First-principles data

According to r²SCAN+rVV10, Cs2KLiCl4 (I-42d) has a magnetic moment per atom of 0.00 μB/atom. At the DFT-r2SCAN level, AgMn3CrSe5 (R3m) shows a crystallographic density D_x of 5.82 g/cm^3, an energy above the lowest-energy combination of other phases of 52 meV per atom, a cohesive energy of 3.62 eV atom⁻¹ and a total DOS at the Fermi energy of 0.17 per eV per atom. According to DFT-r2SCAN, manganese(II) metavanadate (C222) has a heat of formation of -2.41 eV atom⁻¹. When MnV2O6 (C2/m) is measured, the formation enthalpy is -477.9 kcal/mol, or -2.303 eV/atom (powder, 298.15 K, from the elements, solution calorimetry). According to r²SCAN+rVV10, Y5Bi3 (I4/mmm) has a volume of 30.1 Å³ per atom. Experimentally, Y5Bi3 (Pnma) has a volume of 28.87 Å³/atom (diffraction). At the DFT-PBE level, Zr2Co17 (R-3m) shows a crystallographic density D_x of 8.53 g/cm^3, an energy above the lowest-energy combination of other phases of 21 meV per atom, a cohesive energy of 5.24 eV atom⁻¹ and a total DOS at the Fermi energy of 1.08 per eV per atom. At the r²SCANh level, Ca2TiO4 (Pnma) shows a theoretical lowest direct bandgap of 5.79 eV, a crystallographic density D_x of 3.10 g/cm^3 and an energy above the lowest-energy combination of other phases of -3 meV per atom. At the DFT-r2SCAN level, KFe(OH)F3 (Pnma) shows a volume of 13.1 Å³ per atom. At the DFT-HSE06 level, namansilite (NaMnSi2O6) shows a theoretical energy band gap of 2.99 eV. At the DFT-r2SCAN level, LiNiSnO4 (Imma) shows a maximum magnetic moment on an individual atom of 0.86 μ_B, a J_s of 0.15 T and a lowest energy among non-FM spin configurations, referenced to FM of 2 meV per magnetic atom. According to r²SCAN with independent particles and HSE06's gap, RbKP2O6 (C2) (gap: HSE06, wavelength: 589, thickness: 500) has an independent-particle electronic dielectric constant of 2.29. According to r²SCAN+U, RbFeF4 (P-6m2) has a heat of formation of -2.75 eV atom⁻¹. At the DFT-r2SCAN level, Mn2PtGe (P4/mmm) shows a volume of 14.8 Å³ per atom. According to DFT-r2SCAN, cobalt(III) oxyhydroxide (R-3m) (spin polarization neglected) has a crystallographic density D_x of 5.05 g/cm^3 and a cohesive energy of 4.43 eV atom⁻¹. Experiment gives CoO2H (NaHF2 type, R-3m) a density of 4.92 g/cm³ (X-ray density, X-ray powder diffraction). According to r²SCAN+rVV10, K2MnCr2Te5 (P3m1) has a crystallographic density D_x of 4.93 g/cm^3 and a cohesive energy of 3.27 eV atom⁻¹. According to r²SCAN+D4, silyl chloride (Cmc21) has a crystallographic density D_x of 1.38 g/cm^3 and an energy above the lowest-energy combination of other phases of -7 meV per atom. According to DFT-r2SCAN, KGa2F7 (I4/mmm) has a heat of formation of -2.83 eV atom⁻¹.